Simulation summary

H4FeO2Br2 [C2/m], spins parallel by r²SCAN → volume 14 Å^3/atom
Cu3Co4Ag [No. 8] by PET-OMat-S (machine-learned potential) → volume 12 Å^3/atom
Sr3LiPd3 [Cmcm] by SevenNet-l3i5 (machine-learned potential) → volume 26 Å^3/atom
K2NaSmCl6 [Fm-3m] by PET-OMat-S (machine-learned potential) → volume 32 Å^3/atom
Ba2GeTe4 [P21/m] by PET-OMat-S (machine-learned potential) → volume 40 Å^3/atom
BaPb3O4 [No. 190] by r²SCAN → volume 21 Å^3/atom
Ir3Co4Rh [No. 99] by DFT-LDA → volume 12 Å^3/atom
ordered HfGe0.5Si0.5O4 [No. 10] by r²SCAN → volume 10 Å^3/atom
γ-GaSe [R3m], +1% uniaxial strain along [11-20] by r2SCAN+D3(BJ) → volume 25 Å^3/atom; vs experimental value: unstrained GaSe (P63/mmc): volume = 24.13 Å³/atom (diffraction)
Sc6CoSe2 [P-62m] by SevenNet-0 (machine-learned potential) → volume 20 Å^3/atom
C22H14N2 [No. 14], at 2 GPa by r2SCAN+D3(BJ) → volume 8 Å^3/atom; vs experimental value: C22H14N2 (P21/c) at ambient pressure: volume = 9.59 Å³/atom (293 K, diffraction)
ordered Sr0.25Ca0.75Cu [No. 156], under uniaxial strain of +2% in the [1-100] direction by GGA-PBEsol → volume 27 Å^3/atom
ordered In0.8Ga0.2P [No. 82] by vdW-DF-C09 → volume 25 Å^3/atom
ordered Sn0.5Si6.5Pb [No. 111] by SG4 → volume 23 Å^3/atom
Hf2FeIn [P4/mmm] by PET-OMat-S (machine-learned potential) → volume 19 Å^3/atom
ZnAsP [No. 24] by mBEEF → volume 20 Å^3/atom
As2SeS2O2 [No. 15] by rev-vdW-DF2 → volume 19 Å^3/atom
NbTa2W8 [C2/m] by PET-MAD-S 1.6 (machine-learned potential) → volume 16 Å^3/atom
Ca2C [Fm-3m] by r²SCAN → volume 21 Å^3/atom
WRuCoAl [No. 47] by HSE → volume 14 Å^3/atom
C18H14O2S2 [P-1], at 4 GPa by rVV10 → volume 9 Å^3/atom; vs experimental value: C18H14O2S2 (P-1) at ambient pressure: volume = 10.94 Å³/atom (293 K, diffraction)
AgCuAlInTe4 [I-4] by MACE-MPA-0 (machine-learned potential) → volume 31 Å^3/atom
Pd4Cu3Ga [No. 65], Cmmm-ordered, unlike-pair fraction 42% by PET-MAD-S 1.6 (machine-learned potential) → volume 13 Å^3/atom
Rh2RuAl4 [R3m] by PET-OMat-S (machine-learned potential) → volume 15 Å^3/atom
ZrAs2O6F2 [No. 164], under uniaxial strain of -2.4% in the [0001] direction by rev-vdW-DF2 → volume 15 Å^3/atom
Sn2Te3 [P1], +0.5% biaxial strain in the (001) plane by PET-OMat-S (machine-learned potential) → volume 34 Å^3/atom
Ti4CoCu [P4/mmm], +0.5% biaxial strain in the (110) plane by r²SCAN → volume 15 Å^3/atom
Hf9Ni11 [I4/m] by HSE → volume 16 Å^3/atom
RbTe [No. 55], under uniaxial strain of +2.4% in the [100] direction by GGA-PBEsol → volume 38 Å^3/atom
thortveitite-type In2Ge2O7 [No. 12], -2.4% (100) biaxial strain by HSE → volume 13 Å^3/atom; vs experimental value: unstrained In2Ge2O7 (C2/m): volume = 12.73 Å³/atom (300 K, diffraction)
In3GaPAs3 [P3m1] by DFT-LDA → volume 25 Å^3/atom
PdAuP2 [No. 164], at 2 GPa by HSE → volume 17 Å^3/atom